Computed values

Hf2PdIr (space group Fm-3m, #225) was studied in hybrid DFT (HSE06), where its theoretical band gap equals 0.00 eV.
Pt3Se2S6 (space group P1) was studied in hybrid DFT (HSE06), where its theoretical band gap equals 0.00 eV.
boron monoselenide (space group R-3m, #166) (+2% (0001) biaxial strain) was studied in rev-vdW-DF2, where its theoretical band gap equals 1.65 eV.
Within rVV10, HfSnS2Se2 (space group Cm, #8) (-4.5% [001] uniaxial strain, lateral dimensions fixed) is found to have a theoretical band gap of 0.00 eV.
I8BrCl3 (space group P1) (-2.25% biaxial strain in the (100) plane) was studied in rVV10, where its theoretical band gap equals 1.11 eV.
Experimentally, MgGeO3 (Pbca) has an optical gap of 5.68 eV (polycrystal, 295 K, diffuse reflectance). Within DFT (LDA), ilmenite-type magnesium metagermanate (space group R-3, #148) is found to have a theoretical band gap of 4.27 eV.
TiNb2C2 (space group R-3m, #166) was studied in DFT (r2SCAN), where its theoretical band gap equals 0.00 eV.
Within hybrid DFT (HSE06), In4NP2As (space group Cm) is found to have a theoretical band gap of 0.00 eV.
Within N12-SX, ordered Ti0.25Hf0.75 (space group P4/mmm, #123) is found to have a theoretical band gap of 0.00 eV.
Within r²SCAN+D4, Zn3Al (space group C2/m) is found to have a theoretical band gap of 0.00 eV.
Within DFT (r2SCAN), AlB4N5 (space group I-4, #82) is found to have a theoretical band gap of 4.51 eV.
Within DFT (r2SCAN), Pt8B3C (space group P422, #89) (at the lattice parameters of Fe8B3C) is found to have a theoretical band gap of 0.00 eV.
Within HISS, BaRh3Ge2 (space group P6/mmm) is found to have a theoretical band gap of 0.00 eV.
Within hybrid DFT (HSE06), Zr2N2Te (space group P63/mmc, #194) ((0001) biaxial strain, ε_∥ = +2%, ε_⊥ = 0) is found to have a theoretical band gap of 0.00 eV.
Within WC, In5GaAs3PSb2 (space group P1, #1) (+2.4% (010) biaxial strain) is found to have a theoretical band gap of 0.00 eV.
BeCd2Te3 (space group P3m1) (+1.2% biaxial strain in the (0001) plane) was studied in DD-r²SCANH+SOC, where its theoretical band gap equals 1.97 eV.